Cs2BaZn2Se3S (space group Cm, no. 8) was studied in PBEsol+D3(BJ), where its calculated minimum direct band gap equals 1.537 eV.

TiMoRuPt (space group Pmmm, no. 47) was studied in HSE06 hybrid DFT, where its calculated energy gap equals 0.0 eV.

Within DFT (PBEsol), MgZnCuInS4 (space group I-4, no. 82) is found to have a lowest zone-centre optic mode frequency (negative when imaginary) of 82.97 cm⁻¹.

Within r2SCAN meta-GGA, CsLuInF7 (space group Amm2, no. 38) is found to have a lowest zone-centre optic mode frequency (negative when imaginary) of 53.71 cm⁻¹, an ε_∞ (isotropic average) of 2.302 and a directionally averaged long-wavelength refractive index of 1.517.

Within r2SCAN+D3(BJ)-ATM, LaLuV2O8 (space group I-4m2, no. 119) (remark: doubtful) is found to have a harmonic mean of the directional hole effective masses of 1.622 m₀.

Within DFT (PBEsol), MoRhAl (space group I4mm, no. 107) is found to have a bulk resistivity at room temperature of 32 μΩ cm.

Within r2SCAN meta-GGA, Co3Si (space group P6_3/mmc, no. 194) (+2.4% [0001] uniaxial strain) (remark: without LO-TO splitting) is found to have a highest phonon wavenumber at q = 0 (without LO–TO splitting) of 360 cm⁻¹.

Within PET-OMat-S (machine-learned potential), Hg2SnGeP4 (space group I-4) is found to have a Hill shear modulus of 29.82 GPa, a Young's modulus E in the Hill approximation of 76.50 GPa, an elastic stiffness constant C11 of 85.95 GPa, an elastic stiffness constant C12 of 44.93 GPa, an elastic stiffness constant C13 of 46.16 GPa and an elastic stiffness constant C33 of 81.15 GPa.

MgMoO4 (space group C2/c, no. 15) was studied in r2SCAN+rVV10, where its calculated minimum direct band gap equals 3.366 eV. When MgMoO4 (C2/m) is measured, the optical gap is 4.97 eV (the energy at which the edge's Urbach tails converge, from 100 to 500 K, by optical absorption, on a single crystal).

ScAgZnAl (space group F-43m, no. 216) (under biaxial strain of +1% in the (001) plane) was studied in OFR2, where its Fermi-surface average of v_F equals 8.036 10⁵ m/s, its energy difference ΔE with respect to the unstrained lattice equals 0.671 meV/atom and its mean in-plane stress (negative in compression) equals 0.674 GPa.

Within r2SCAN meta-GGA, AlP (space group P42/mnm) (-1.5% uniaxial strain along [001]) is found to have a lowest zone-centre optic mode frequency (negative when imaginary) of 50.92 cm⁻¹, an average lattice thermal conductivity at room temperature of 53.58 W/m·K, a 300 K lattice thermal conductivity (LTC) transverse to the c axis of 45.99 W/m·K, a κ_ph ∥ c at room temperature of 68.75 W/m·K and a mean phonon thermal conductivity κ_ph at room temperature, excluding phonon-isotope scattering of 53.58 W/m·K. Experiment gives unstrained AlP (F-43m) a thermal conductivity of 0.9 W/(cm K) (300 K). Experiment gives unstrained AlP (zincblende, F-43m) a thermal conductivity of 90 W/(m K) (298 K) and a thermal conductivity of 0.9 W/(cm K).

Within HSE06 hybrid DFT, Al7P2As3Sb2 (space group R3m, no. 160) is found to have a calculated minimum direct band gap of 1.278 eV and a harmonic mean of the directional hole effective masses of 0.307 m₀.

Within HSE06+D3(BJ), Al2NP (space group R3m, no. 160) is found to have a calculated minimum direct band gap of 0.332 eV and a harmonic mean of the directional hole effective masses of 0.356 m₀.

MnIr5 (space group Cmmm, no. 65) was studied in MACE-MPA-0 (machine-learned potential), where its atomic volume equals 14 Å³ per atom.

Within HSE06 hybrid DFT, FrBa2F5 (space group I4/mmm, no. 139) is found to have a calculated energy gap of 7.3 eV.

Within AK13, Rb2CaMgSb2 (space group P-4m2, no. 115) (remark: doubtful) is found to have a harmonic mean of the directional hole effective masses of 1.232 m₀.